Simulation summary

[PBE+D3(BJ)] trigonal elemental selenium [No. 152], substitutional S, substituted fraction x = 1/27: lattice constant a = 4.057 Å, lattice constant c = 5.104 Å, mean distance from the doped site to its 2 nearest neighbours = 2.287 Å, change in volume per atom = -0.222 %
[PBEsol] orthorhombic FeCoB2 [No. 31], Al replacing Fe, 25% Al-doped: lattice constant a = 2.987 Å, lattice constant b = 5.294 Å, lattice constant c = 3.937 Å, mean distance from the doped site to its 7 nearest neighbours = 2.213 Å, change in volume per atom = 2.012 %
[LDA] cubic aluminum monophosphide: lattice constant a = 5.437 Å [experimental value: a = 5.467 Å]
[r2SCAN] tetragonal YIr2Si2 [No. 139], Sn replacing Si, substituted fraction x = 1/10: lattice constant a = 4.089 Å, lattice constant c = 10.07 Å, mean distance from the doped site to its 5 nearest neighbours = 2.593 Å, change in volume per atom = 2.735 %
[PBE] orthorhombic RuSbAs [No. 31], Pb replacing As, 1 in every 8, with -1% equibiaxial strain parallel to (010) in the ordered crystal's frame: lattice constant a = 3.092 Å, lattice constant b = 6.605 Å, lattice constant c = 5.693 Å, mean distance from the doped site to its 4 nearest neighbours = 2.732 Å, change in volume per atom = 1.185 %
[PBE] Al3SbAs2 [P3m1]: lattice constant a = 4.171 Å, lattice constant c = 10.23 Å, density = 3.797 g/cm³, mean distance to the nearest neighbour = 2.515 Å, shortest distance between two atoms = 2.484 Å
[PBEsol] triclinic PbP6 [No. 2] (remark: doubtful): lattice constant a = 3.471 Å, lattice constant b = 5.535 Å, lattice constant c = 7.605 Å, density = 4.856 g/cm³, mean distance to the nearest neighbour = 2.328 Å, mean distance from Pb to its 6 nearest neighbours = 2.958 Å
[PBE+D3(BJ)] monoclinic SnPtS4 [No. 10]: lattice constant a = 5.283 Å, lattice constant b = 3.630 Å, lattice constant c = 6.252 Å, density = 6.122 g/cm³, mean distance to the nearest neighbour = 2.430 Å, β of the conventional cell = 90.77 °
[PBEsol] trigonal HfTaZrN3 [No. 156], O replacing N (next to 3 Hf and 3 Zr), 16.7% O-doped: lattice constant a = 3.156 Å, lattice constant c = 7.776 Å, mean distance from the doped site to its 6 nearest neighbours = 2.302 Å, change in volume per atom = 0.081 %
[PBE] rhombohedral NiFe [No. 166]: lattice constant a = 2.519 Å, lattice constant c = 12.39 Å, density = 8.384 g/cm³, mean distance to the nearest neighbour = 2.519 Å, shortest distance between two atoms = 2.519 Å [experimental value: NiFe (tetrataenite, P4/mmm): density 8.28 g/cm³]
[PBEsol] orthorhombic PtPdGeSi [No. 31]: lattice constant a = 3.563 Å, lattice constant b = 5.700 Å, lattice constant c = 6.047 Å, density = 10.88 g/cm³, mean distance to the nearest neighbour = 2.448 Å, shortest distance between two atoms = 2.417 Å
[PBE] tetragonal La2PbS4 [No. 122], Sb replacing Pb, substituted fraction x = 1/4: lattice constant a = 8.848 Å, lattice constant c = 8.840 Å, mean distance from the doped site to its 8 nearest neighbours = 3.122 Å, change in volume per atom = 1.046 %
[PBE] tetragonal HfZr3O8 [No. 115]: lattice constant a = 3.611 Å, lattice constant c = 10.54 Å
[PBE] 6H-zinc monosulfide [No. 186]: lattice constant a = 3.846 Å, lattice constant c = 18.87 Å [experimental value: a = 3.82, c = 18.72 Å (6H)]
[PBE] Mn3Ir, (0001)-cut slab, around 8 Å in thickness: lattice constant a = 5.167 Å, mean distance to the nearest neighbour = 2.379 Å, height between the outermost atoms = 6.062 Å
[PBE] tetragonal W3MoO12 [No. 75], N replacing O (site 4 of 6), 4.17% N-doped: lattice constant a = 5.312 Å, lattice constant c = 8.086 Å, mean distance from the doped site to its nearest neighbour = 1.789 Å, change in volume per atom = 0.355 %
[PBE] γ′-WCo3: lattice constant a = 3.592 Å
[PBE] trigonal GaAlN2 [No. 156], Zn replacing Ga (site 2 of 4), 8.33% Zn-doped: lattice constant a = 3.170 Å, lattice constant c = 20.61 Å, mean distance from the doped site to its 4 nearest neighbours = 2.022 Å, change in volume per atom = 0.133 %
[PBEsol] trigonal Ge5Si3 [No. 156]: lattice constant a = 3.943 Å, lattice constant c = 25.87 Å
[PBE] orthorhombic Fe4CoNi3 [No. 65]: lattice constant a = 5.054 Å, lattice constant b = 14.24 Å, lattice constant c = 2.515 Å
[PBE] InGaN2 [Pmn21], S substituting for N (next to 3 Ga and 1 In), 12.5% S: lattice constant a = 3.492 Å, lattice constant b = 6.040 Å, lattice constant c = 5.714 Å, mean distance from the doped site to its 4 nearest neighbours = 2.402 Å, change in volume per atom = 9.238 %
[r2SCAN] cadmium tin diphosphide chalcopyrite, Bi replacing Sn, substituted fraction x = 1/8: lattice constant a = 5.954 Å, lattice constant c = 11.68 Å, mean distance from the doped site to its 4 nearest neighbours = 2.688 Å, change in volume per atom = 1.462 %
[PBE] γ-tellurium(IV) oxide: lattice constant a = 4.476 Å, lattice constant b = 5.111 Å, lattice constant c = 8.820 Å, density = 5.253 g/cm³, mean distance to the nearest neighbour = 1.899 Å, shortest distance between two atoms = 1.881 Å [experimental value: a = 4.343 Å (single crystal, 296 K, single-crystal X-ray diffraction, on the paper's own axes); TeO2 (paratellurite, P41212): density 5.99 g/cm³ (298 K)]
[r²SCAN+D3(BJ)] trigonal palladium thiophosphate [No. 164]: lattice constant a = 6.870 Å, lattice constant c = 7.224 Å [experimental value: a = 6.836, c = 7.239 Å (diffraction)]
[PBE] vacancy-ordered double perovskite cesium chlorostannate [No. 225], Al replacing Sn, substituted fraction x = 1/4: lattice constant a = 10.67 Å, mean distance from the doped site to its 6 nearest neighbours = 2.337 Å, change in volume per atom = -1.182 %
[PBE] monoclinic TiGeSi [No. 15]: lattice constant a = 4.936 Å, lattice constant b = 8.471 Å, lattice constant c = 4.996 Å, density = 5.430 g/cm³, mean distance to the nearest neighbour = 2.589 Å, β of the conventional cell = 119.5 °
[PBEsol] thiospinel nickel cobalt sulphide: lattice constant a = 9.196 Å [experimental value: a = 9.392 Å (powder)]
[PBE] shandite-type Ni3In2S2: lattice constant a = 5.437 Å, lattice constant c = 13.64 Å [experimental value: a = 5.371, c = 13.563 Å (293 K, X-ray diffraction)]
[PBEsol] V2CP MAX phase [No. 194], Cr replacing vanadium, 25% Cr-doped: lattice constant a = 3.018 Å, lattice constant c = 10.76 Å, mean distance from the doped site to its 3 nearest neighbours = 1.992 Å, change in volume per atom = -1.480 %
[PBE] hexagonal CaAgP [No. 189]: lattice constant a = 7.065 Å, lattice constant c = 4.200 Å, density = 4.910 g/cm³, mean distance to the nearest neighbour = 2.767 Å, shortest distance between two atoms = 2.686 Å [experimental value: a = 7.043, c = 4.161 Å (hexagonal ordered-Fe2P type, 300 K, powder XRD)]
[PBE] rhombohedral InGaAsSb [No. 160]: lattice constant a = 4.386 Å, lattice constant c = 21.52 Å
[r2SCAN] orthorhombic ZrTi4N5 [No. 71]: lattice constant a = 3.051 Å, lattice constant b = 4.336 Å, lattice constant c = 15.26 Å